Simulation summary

tetragonal Ta6VCrMn8 in I4/mmm, #139 / PET-OMat-S (machine-learned potential) / V/N: 13.7 A^3/atom
tetragonal Ca4Zn2N2BiSb in P4/mmm, #123, P4/mmm-ordered, unlike-pair fraction 100% / PET-OMAD-S (machine-learned potential) / V/N: 19.6 A^3/atom
monoclinic RaSrSTe in Cm, #8 / DFT-r2SCAN / V/N: 37.1 A^3/atom
rhombohedral AuSnBi in R-3m, #166 / r2SCAN+rVV10 / V/N: 28.1 A^3/atom
tetragonal CaMgNiGa2 in P4/mmm, #123, 1.5 GPa / DFT-PBEsol / V/N: 19.3 A^3/atom
monoclinic ordered BaZnSe1.5S0.5 in C2/m, #12 / PET-OMat-S+D3(BJ) (machine-learned potential) / V/N: 34.0 A^3/atom
orthorhombic OsS2 in Pnnm, #58 / DFT-PBEsol / V/N: 15.2 A^3/atom; vs experiment: OsS2 (Pa-3): volume 14.79 Å³/atom (diffraction)
cubic TlHgBr3 in Pm-3m, #221 / PET-MAD-S 1.6 (machine-learned potential) / V/N: 33.6 A^3/atom
cubic Mg2CdH6 in Fm-3m, #225 / PET-OMat-S (machine-learned potential) / V/N: 9.5 A^3/atom
tetragonal ordered GeSe0.25S0.25Te0.5 in I-4, #82 / DFT-PBEsol / V/N: 24.7 A^3/atom
FeBi2F8 in C2/m, +1% biaxial strain in the (001) plane / PET-OMat-S (machine-learned potential) / V/N: 15.3 A^3/atom
tetragonal BeZn4Te5 in I-4, #82 / DFT-PBEsol / V/N: 26.6 A^3/atom
orthorhombic Cu2Au6In in Immm, #71 / DFT-HSE06 / V/N: 16.8 A^3/atom
monoclinic SnZrSSe3 in P21/m, #11 / rev-vdW-DF2 / V/N: 25.2 A^3/atom
cubic Ti3Cu in Pm-3m, #221 / DFT-PBEsol / V/N: 15.0 A^3/atom; vs experiment: Ti3Cu (P4/mmm): volume 15.53 Å³/atom (diffraction)
monoclinic C4H10N12O8 in C2/c, #15, 6 GPa / r2SCAN+D3(BJ) / V/N: 8.0 A^3/atom; vs experiment: C4H10N12O8 (C2/c) at ambient pressure: volume 10.27 Å³/atom (296 K, diffraction)
Ti2Pt6B in Fm-3m / SevenNet-l3i5 (machine-learned potential) / V/N: 15.2 A^3/atom
Cd2Mg6S5Te3 in P3m1 / DFT-r2SCAN / V/N: 27.0 A^3/atom
cubic Pb2ErNbO6 in Fm-3m, #225 / DFT-PBEsol / V/N: 14.3 A^3/atom
tetragonal Sr2PtCoSi2 in P-4m2, #115, (001) plane strained biaxially by +1.6% / DFT-PBEsol / V/N: 22.9 A^3/atom
orthorhombic NiAg8In5 in Amm2, #38 / DFT-PBEsol / V/N: 18.0 A^3/atom
tetragonal V4Co5Sb5 in I-4, #82, (100) plane strained biaxially by +1% / PET-OMat-S (machine-learned potential) / V/N: 17.3 A^3/atom
CsAsCl6 in R-3m / DFT-PBEsol / V/N: 30.2 A^3/atom
tetragonal Na4SrTe2F2 in P4/mmm, #123 / SevenNet-0+D3(BJ) (machine-learned potential) / V/N: 31.1 A^3/atom